DFT results

cobalt aluminum silicide (Co2Al3Si3) [I-4m2] by r2SCAN -> net magnetic moment μ 0.00 Bohr magnetons per atom
N2S3Cl2 [P2_1] by r2SCAN+D4 -> E_f 0.18 eV/atom
lead thorium titanium oxide (Pb2ThTiO6) [P4mm] by r2SCANh -> E_f -2.65 eV/atom
technetium osmium carbide (Tc2OsC) [P3m1] by r2SCAN -> modulus of rigidity 243 GPa, Young's modulus of elasticity 602 GPa
Ni3PtB [Pm-3m] by r2SCAN -> E_f 0.05 eV/atom
YbOBr [P4/nmm] by the Hubbard-I limit (on PBEsol, with multiplets scaled to measurement) -> ΔCT (occupied bands → 4f states) 3.5 eV, Hubbard-I lanthanide valency 3
iron oxide (Fe2O3) [R3m] by r2SCAN+U -> net magnetic moment μ 0.00 Bohr magnetons per atom [measured: Fe2O3 (γ): saturation moment per atom 0.472 μB (4.2 K)]
YCoNi4 intermetallic [Pmc2_1], double counting: fixed, kelvin: 600 by PBEsol+DMFT at 600 K with a fixed double counting, paramagnetic -> DMFT spectral gap in the paramagnetic state 0.0 eV, effective mass enhancement from dynamical mean-field theory 2.1, DMFT Sommerfeld coefficient Cel/T per formula unit 57.7 mJ/(mol K²), maximum persistent local moment μ_loc (one Cartesian component, paramagnetic DMFT) 1.0 μ_B, largest single-axis instantaneous local moment from dynamical mean-field theory 1.62 μ_B
CoGaS3 [Cmc21] by HSE06 -> theoretical electronic band gap 1.38 eV
tetradymite-type Bi2Te2Se by r2SCAN+rVV10 -> calculated density 7.56 g cm⁻³, energy above the convex hull of competing phases -12 meV/atom, E_coh per atom 2.91 eV/atom [measured: density 8.08 g/cm³ (kawazulite, calculated from X-ray cell)]
strontium indium tantalum oxide (Sr2InTaO6) [Fm-3m] by HSE06 -> theoretical smallest direct gap 5.98 eV, calculated density 6.92 g cm⁻³, energy above the convex hull of competing phases 39 meV/atom [measured: Sr2InTaO6 (P21/c): band gap 3.84 eV (powder, diffuse reflectance)]
ThIn intermetallic [Cmcm] by r2SCAN -> atomic volume 30.3 Å³/atom [measured: ThIn (Pbcm): volume 29.22 Å³/atom (diffraction)]
rubidium platinum selenide (Rb2PtSe2) [Immm] by r2SCAN+rVV10 -> calculated density 6.06 g cm⁻³, energy above the convex hull of competing phases -93 meV/atom, E_coh per atom 3.69 eV/atom
calcium nickel germanide (Ca2NiGe2) [C2/c], spin-unpolarized by r2SCAN -> atomic volume 20.9 Å³/atom
orthorhombic LiInSe2 by PBE -> calculated density 4.28 g cm⁻³, energy above the convex hull of competing phases -71 meV/atom, E_coh per atom 3.17 eV/atom [measured: density 4.47 g/cm³ (orthorhombic)]
Mn3Rh4Bi intermetallic [R-3m], transition: Curie by r2SCAN linear response, mean field -> MFA Curie temperature from linear-response Jij 688 K
Cu4IBr2Cl [Pm] by r2SCAN+rVV10 -> bulk modulus 52 GPa
magnesium manganese telluride (Mg3MnTe4) [P-4m2] by r2SCAN+rVV10 -> bulk modulus 39 GPa
ZrVO4 [Cmmm] by r2SCAN+U -> calculated density 5.03 g cm⁻³, energy above the convex hull of competing phases 96 meV/atom
bismuth tin telluride (Bi2Sn2Te5) [P3m1] by HSE06 -> theoretical electronic band gap 0.06 eV
zirconium chromium hydride (ZrCr2H4) [I4_1/a] by r2SCAN -> net magnetic moment μ 0.00 Bohr magnetons per atom
lead tin fluoride (PbSnF6) [R-3] by HSE06 -> theoretical smallest direct gap 7.07 eV
calcite-type VBO3 by r2SCAN+U -> calculated density 4.05 g cm⁻³
ReO3Cl [P2_1/c] by r2SCAN+rVV10 -> theoretical electronic band gap 4.00 eV